## Sm2Cr3Sn4 [Cmce]
PBE results
enthalpy of formation: -0.17 eV/atom

## K$_{2}$PdBr$_{3}$Cl [Amm2]
PBEsol results
cell volume per atom: 31.8 Å3/atom

## TiNbSi2 [Immm], -3.6% uniaxial strain along [010], other dimensions held
PET-MAD-S 1.6 (machine-learned potential) results
remark: without LO-TO splitting
highest phonon wavenumber at q = 0 (without LO–TO splitting): 383 cm-1

## chalcopyrite cadmium silicon arsenide [I$\bar{4}$2d]
HSE06@PBE results
theoretical direct band gap: 1.279 eV
measured: band gap = 1.52 eV

## ZrBeSi [P6$_{3}$/mmc], -1% biaxial strain in the (11-20) plane
PET-MAD-S 1.6 (machine-learned potential) results
cell volume per atom: 14.3 Å3/atom

## RuNbN$_{2}$ [P3m1], at 6 GPa
PBEsol results
cell volume per atom: 12.0 Å3/atom

## vacancy-ordered double perovskite cesium tin(IV) bromide [Fm$\bar{3}$m]
PBE results
cell volume per atom: 39.4 Å3/atom

## Ge$_{2}$SiC [P3m1], +1.5% biaxial strain in the (0001) plane
RPBE results
remark: doubtful
electronic DOS in a window of about ±0.2 eV centered on the Fermi energy: 0.102 states/eV per atom

## Al$_{4}$As$_{3}$Sb [Pmm2]
PBE results
remark: doubtful
average high-frequency dielectric constant: 10.49

## TiMoTe4, sheet, +2% uniaxial strain along a shortest lattice vector
LDA results
remark: doubtful
E$_{vac}$ − E$_{F}$: 5.22 eV

## Fe$_{3}$AlB [Pm$\bar{3}$m]
PBE results
enthalpy of formation: -0.15 eV/atom

## Sr$_{4}$WFe$_{3}$O$_{12}$ [P4/mmm]
PBE results
net spin moment: 0.55 Bohr magnetons per atom

## InScO3 [P63/mmc], +1.5% biaxial strain in the (0001) plane
PBEsol results
cell volume per atom: 12.9 Å3/atom

## CdMg$_{3}$S$_{3}$Te [P3m1]
LDA results
electron effective mass m*: 0.18 mₑ

## Au$_{3}$Sn$_{2}$Bi$_{2}$ [Cm], at 9 GPa
LDA results
theoretical energy band gap: 0.00 eV

## NbTi3Si2Ge2 [Pmm2]
PBEsol results
cell volume per atom: 15.4 Å3/atom

## Si2N2O [Cmc21]
PW91 results
cell volume per atom: 12.1 Å3/atom
measured: volume = 11.76 Å³/atom (diffraction)

## LaSi$_{2}$NbO$_{8}$ [I$\bar{4}$m2], +1.5% biaxial strain in the (001) plane
PBE results
E(ε) − E(0): 4.122 meV/atom
average in-plane stress (tensile positive): 3.814 GPa

## Sn$_{2}$CGe [P$\bar{4}$m2]
PBEsol results
transverse elastic wave velocity in the polycrystal: 2.477 km s⁻¹
Debye temperature Θ$_{D}$ from the average sound velocity: 295.2 K

## MoSTe [R3m], -1.6% biaxial strain in the (0001) plane
PET-MAD-S 1.6+D3(BJ) (machine-learned potential) results
minimum optical phonon frequency ω$_{min}$ at the Γ point (imaginary modes negative): 159.7 cm-1

## AuAlBr4 [Cmmm]
PBE+D3(BJ) results
crystallographic density D$_{x}$: 5.482 g/cm^3
average nearest-neighbor distance: 2.551 Å
unit-cell parameter a: 8.794 Å
b: 9.878 Å
cell parameter along the c axis: 3.791 Å
average nearest-neighbor distance at the 4-coordinate Au site: 2.685 Å

## α-lead monoxide
LDA results
electron effective mass m*: 0.32 mₑ

## MgMnPCl [R3m]
PBE results
remark: not the ground state
electronic DOS in a window of about ±0.2 eV centered on the Fermi energy: 0.610 states/eV per atom
average v$_{F}$: 2.058 10⁵ m/s
spin polarisation in the vicinity of the Fermi level: -63.58 %
maximum local spin moment: 3.750 μB

## zirconium germanate [Pmc2$_{1}$]
MACE-MPA-0 (machine-learned potential) results
bulk modulus: 112 GPa
measured: ZrGeO4 (I41/a): bulk modulus = 238 GPa